* Ag2HgSnTe2Se2 (Fmm2, No. 42): r2SCAN+rVV10 calculated density 6.47 g cm⁻³
* Nb4W3Mo2 (P-3m1, No. 164): r2SCAN atomic volume 16.6 Å^3/atom
* L12 ErPt3: r2SCAN interband ε2 at 3 eV 20, interband ε2 at 5 eV 12
* Ho2CoGe2 (C2/m, No. 12): r2SCAN (remark: 4f moments left out) d ln M/d ln V 1.59, bulk modulus (K) 98.7 GPa
* ScTi2Pd9 (P4/mmm, No. 123): r2SCAN position of the reflectivity dip 480 nm, dip reflectance 56 %
* Ca8Mn6Ti2O23 (Pmm2, No. 25): r2SCAN+U magnetic moment per atom 0.02 μB/atom
* V4InSnC2 (P-6m2, No. 187): r2SCAN ⟨V_Bader⟩(V) 9.9 Å³, ⟨V_Bader⟩(In) 22.2 Å³, ⟨V_Bader⟩(Sn) 22.3 Å³, ⟨V_Bader⟩(C) 11.4 Å³
* RbKMnSe2S (C2/m, No. 12): r2SCAN+rVV10 largest spin magnetic moment in an atom-centered sphere 2.75 Bohr magnetons
* Zr3Rh4Zn (R-3m): r2SCAN position of the reflectivity dip 560 nm, dip reflectance 40 %
* Hf2Ta2Al3 (P6/mmm, No. 191): r2SCAN bandwidth of hyperbolic dispersion 0.00 eV, mean interband ε″ (800–2500 nm) 47
* SmBiNi2O6 (R3, No. 146): r2SCAN+U hole effective density of states (Nv) at 300 K 6.4e+20 per cm³, splitting between the top valence band and the next same-spin band 0.07 eV, splitting between the highest spin-up and highest spin-down valence states 0.10 eV
* ThSiO4 (P21/c): r2SCAN atomic volume 12.4 Å^3/atom [lab value: volume 12.34 Å³/atom (100 K, diffraction)]
* CsRb2HTe (P4/mmm, No. 123): r2SCAN+rVV10 electron density-of-states effective mass 0.69 mₑ, CB effective density of states at 300 K 1.4e+19 per cm³, energy of the next conduction band above the lowest one 0.00 eV, hole effective mass 1.2 mₑ, effective hole mass for density of states calculations 2.1 mₑ, hole effective density of states (Nv) at 300 K 7.4e+19 per cm³
* BaMg5Zn2 (Immm): r2SCAN ωp 4.95 eV, rms band velocity at the Fermi level 6.91 ×10⁵ m/s, ρ0λ product 14.6 ×10⁻¹⁶ Ω m², minimum plasma frequency 4.39 eV, Drude plasma energy (maximum over directions) 5.82 eV, figure of merit ρλ along the optimal transport axis 10.9 ×10⁻¹⁶ Ω m²
* NiCu (Pmma, No. 51): r2SCAN Ni 3d orbital occupancy per atom 8.9, band center ε_3d − EF of occupied Ni states -1.65 eV, Cu 3d orbital occupancy per atom 9.8, band center ε_3d − EF of occupied Cu states -3.00 eV
* HfIrPd2 (P4/mmm, No. 123): r2SCAN shear modulus 106 GPa, Young modulus 275 GPa, lateral contraction ratio ν 0.30, calculated density 15.5 g cm⁻³, bulk modulus (K) 226 GPa, A^U 0.31
* WNi12In3 (P4/mmm, No. 123): r2SCAN computed bandgap 0.00 eV
* CuZr4Te8 (F-43m, No. 216): r2SCAN+rVV10 absorption cross section per particle volume (C_abs/V) for a small sphere immersed in water, 400 to 700 nm 17 μm²/μm³, absorption cross section per particle volume (C_abs/V) for a small sphere immersed in water, 700 to 1350 nm 5.5 μm²/μm³
* ZnCrN2 (I-42d, No. 122): r2SCAN Zn 3d orbital occupancy per atom 9.9, band center ε_3d − EF of occupied Zn states -7.03 eV, Cr 3d orbital occupancy per atom 4.3, band center ε_3d − EF of occupied Cr states -3.49 eV, N 2p orbital occupancy per atom 4.4, band center ε_2p − EF of occupied N states -4.35 eV
* Y2Mn12GaGe11 (P6mm, No. 183): r2SCAN DOS(EF) 0.33 per eV per atom
* C14H12BrN5O2 (P-1): r2SCAN+rVV10 distance between the nearest hydrogen and nitrogen atoms 1.03 Å, distance between the nearest carbon and hydrogen atoms 1.08 Å, distance between the nearest carbon and nitrogen atoms 1.16 Å, distance between the nearest carbon and oxygen atoms 1.23 Å, nearest-neighbour spacing d(C–C) 1.38 Å, distance between the nearest hydrogen and bromine atoms 2.35 Å
* TiNbFe2 (P4/mmm, No. 123): r2SCAN position of the reflectivity dip 480 nm, dip reflectance 51 %
* LaRh2PtB (P4/mmm, No. 123): r2SCAN bulk elastic modulus 178 GPa
* TiPt14Cu (P4/mmm, No. 123): r2SCAN formation enthalpy -0.28 eV atom⁻¹
* MgGa5 (P-62m, No. 189): r2SCAN nearest-neighbour spacing d(Ga–Ga) 2.92 Å, distance between the nearest magnesium and gallium atoms 2.95 Å
* WMoPt4 (P4/mmm, No. 123): r2SCAN bulk elastic modulus 276 GPa
* SrMgZn10 (Pmmm, No. 47): r2SCAN ρλ along the worst axis 16.8 ×10⁻¹⁶ Ω m²
* Y4CoSe3 (P2/c, No. 13): r2SCAN magnetic moment per atom 0.00 μB/atom
* PbScPuO6 (P-31c, No. 163): r2SCAN atomic volume 15.2 Å^3/atom
* VFeRhGa (F-43m): r2SCAN (remark: metallic, and in good metals electrons carry most of the heat) B/G ratio 2.55, speed of longitudinal sound waves 5.78 km/s, shear-wave speed cs 2.93 km/s, vm 3.29 km/s, Debye temperature (ΘD) 416 K, minimum phonon thermal conductivity 1.2 W m⁻¹ K⁻¹
* MnPd4Pt4 (I4/mmm, No. 139): r2SCAN absorption cross section per particle volume (C_abs/V) for a small sphere immersed in water, 400 to 700 nm 14 μm²/μm³, absorption cross section per particle volume (C_abs/V) for a small sphere immersed in water, 700 to 1350 nm 3.3 μm²/μm³
* Na2MnU2(C2O4)6·4H2O (P-1, No. 2): r2SCAN+U zz component of the Na electric-field-gradient tensor in its principal axis system 1.05 ×10²¹ V/m², ηQ(Na) 0.63, magnitude of e²qQ/h at the Na site 2.64 MHz, highest Na NQR frequency 1.40 MHz, zz component of the Mn electric-field-gradient tensor in its principal axis system -1.82 ×10²¹ V/m², ηQ(Mn) 0.71